Computed values

crystal	symmetry	case	observed	functional	remark	result
CaCdPH	P63mc, #186	+2% biaxial strain parallel to (0001), zero out-of-plane strain	-	DFT-LDA	-	directional harmonic mean hole mass ⟨1/mh*⟩⁻¹ 0.632 m₀
Fe2Ir4GaAl	P4/mmm, #123	-	-	r2SCAN+rVV10	-	wavenumber of the lowest-lying optical phonon at the Brillouin zone centre (negative if imaginary) 102.7 cm⁻¹
Li10Zn4O9	P42/nmc, #137	+1.5% biaxial strain parallel to (001), zero out-of-plane strain	-	SG4	-	directional harmonic mean hole mass ⟨1/mh*⟩⁻¹ 1.652 m₀
PdGe4	P3121	-	-	r²SCAN	-	K0 88 GPa
HfGeO4	Cmmm	-3.6% biaxial strain in the (100) plane	-	rev-vdW-DF2	-	theoretical minimum direct energy gap 1.741 eV
TaFeCo4	F-43m	on the lattice of HfFeCo4	-	PBEsol+DMFT	-	max. long-lived d moment (PM state) 2.436 μB; largest equal-time local magnetic moment of any d shell 2.693 μB
BaZnO2	P3121, #152	(10-10)-plane biaxial strain: -1.6%	-	r²SCAN	-	theoretical minimum direct energy gap 2.906 eV
C10H10I4N2Pt	C2/m, #12	-	-	PET-MAD-S 1.6+D3(BJ) (machine-learned potential)	-	isotropic shear modulus μ (Hill approximation) 6.36 GPa; VRH Young's modulus 17.05 GPa; polycrystalline Poisson's ratio ν (Hill average) 0.340
Co3Ir2Si5	C2/m, #12	+0.8% [100] uniaxial strain	-	r²SCAN	-	average volume per atom 12 Å^3/atom
C14H4Te12	P-1, #2	-	-	r²SCAN	-	theoretical VBM–CBM gap 0.4 eV
Ba5SrLa2Cd8	I4/mmm	-	-	GGA-PBEsol	without LO-TO splitting	highest optical phonon frequency at Γ 110 cm⁻¹
Ti4SnSiC2	P-6m2, #187	-	-	r2SCAN+SOC	-	density of electronic states g(E) within roughly 0.2 eV on either side of the Fermi level 0.395 states/eV per atom
LiAgIn2Se4	Ama2, #40	-	-	GGA-PBEsol	-	energy relative to the I-4 ordering 42.20 meV/atom
Ni4PtAl3	P4/mmm, #123	-	-	HSE	-	theoretical VBM–CBM gap 0.0 eV
Ba2IrO6	Fm-3m, #225	(110)-plane biaxial strain: +4.5%	-	r²SCAN	-	average volume per atom 16 Å^3/atom
Ag6CdIn	P4/mmm, #123	-	-	r²SCAN	-	average volume per atom 18 Å^3/atom
Zr4Ga3Al	Pmm2, #25	-	-	r2SCAN+SOC	-	E_form -0.7 eV atom⁻¹
MgIn2SeSTe2	P1	P1 order with 50% unlike pairs	-	HSE	-	E_form -0.7 eV atom⁻¹
Ni6InSb	P4/mmm, #123	-	-	TPSS	-	density of electronic states g(E) within roughly 0.2 eV on either side of the Fermi level 0.708 states/eV per atom
Cu2MnGeS4	I-42m, #121	(001)-plane biaxial strain: +2%	-	r²SCAN	-	out-of-plane strain ε⊥ for the (001) orientation -2.559 %
KAgC2	P42/mmc, #131	-	-	DFT-LDA	-	theoretical minimum direct energy gap 2.214 eV
InGa4P2N2Sb	Cm	at 2.5 GPa	-	GGA-PBEsol	-	density of electronic states g(E) within roughly 0.2 eV on either side of the Fermi level 0.081 states/eV per atom
Pb2AlBiO6	I4/m	-	-	OFR2	-	directional harmonic mean hole mass ⟨1/mh*⟩⁻¹ 0.831 m₀
orthorhombic SnSe	Pnma, #62	-	SnSe (Fm-3m): volume = 27.27 Å³/atom (diffraction)	DFT-LDA	-	average volume per atom 26 Å^3/atom